formula & space group & case & method & remark & high-frequency dielectric constant ε$_{∞}$ & lab value \\
\hline
delafossite CuAlO2 & R-3m & - & HSE06+D3 & - & 4.62 & electronic permittivity 5.1 (single crystal, in the basal plane, fit to refractive-index dispersion from interference fringes) \\
CsCl-type TlBr & Pm$\bar{3}$m, no. 221 & - & BLYP & - & 5.05 & electronic permittivity 5.41 (CsCl type) \\
ZrTe$_{3}$O$_{8}$ & Ia$\bar{3}$, no. 206 & - & PBEsol & - & 4.94 & - \\
cubic CdF$_{2}$ & - & - & r²SCANh & - & 2.54 & electronic permittivity 2.4 \\
ZnSe & - & geometry: r2SCAN & HSE06 & on the structure from r²SCAN & 6.03 & electronic permittivity 5.7 \\
MgGa2S4 & C2/c & on the r2SCAN+rVV10 structure & r²SCAN & - & 5.22 & - \\
rock-salt NaBr & Fm-3m & - & r²SCAN+D3 & - & 2.75 & electronic permittivity 2.62 (NaCl type) \\
livingstonite (HgSb$_{4}$S$_{8}$) & - & - & BLYP & it relaxed far from the starting structure & 5.28 & electronic permittivity 7 (livingstonite, 295 K) \\
CuN3 & I41/a & on the r2SCAN structure & HSE06 & on the structure from r²SCAN & 4.45 & - \\
CaCuP$_{2}$O$_{7}$ & P2$_{1}$/c, no. 14 & structure optimized with r2SCAN+U & HSE06 & on the structure from r²SCAN+U & 2.83 & - \\
CaSi2B2O8 & Pnma & on the r2SCAN+rVV10 structure & r²SCAN & - & 2.71 & - \\
rock-salt KF & - & - & B3LYP & - & 1.87 & electronic permittivity 1.85 (square of refractive index) \\
Ba$_{3}$MgSb$_{2}$O$_{9}$ & P6$_{3}$/mmc, no. 194 & - & LDA & - & 4.05 & - \\
1:2 ordered perovskite Ba$_{3}$MgNb$_{2}$O$_{9}$ & - & - & PBE & - & 4.83 & - \\
wurtzite CdS & - & - & revPBE+D3 & - & 5.82 & electronic permittivity 5.24 \\
tetragonal SrWO$_{4}$ & - & - & PBE & - & 3.45 & - \\
orthorhombic CsPbBr$_{3}$ & Pnma, no. 62 & - & r²SCAN & - & 4.00 & - \\
rock-salt AgBr & Fm-3m & - & LDA & - & 6.93 & electronic permittivity 4.62 (298 K) \\
rock-salt CaSe & - & - & HSEsol & - & 5.07 & electronic permittivity 5.1 (rock-salt) \\
beta-CdP$_{2}$ & - & geometry: r2SCAN & r²SCAN with independent particles and r²SCAN's gap & - & 9.31 & CdP2 (tetragonal): electronic permittivity 8.1 (single crystal, in the basal plane, 300 K, infrared reflectivity oscillator fit) \\
ScF3 & Pm-3m & on the r2SCAN+D4 structure & r²SCAN & - & 2.12 & - \\
Li$_{2}$GeO$_{3}$ & Cmc2$_{1}$, no. 36 & - & PBE0 & - & 2.75 & - \\
TbFeO3 & Pnma & on the r2SCAN+D4 structure & HSE06 & on the structure from r²SCAN+D4 & 5.01 & electronic permittivity 4.79 (orthorhombic perovskite, single crystal, along b, 300 K, infrared reflectivity fit) \\
CoBr$_{2}$ & P$\bar{3}$m1, no. 164 & - & PBE & - & 5.94 & - \\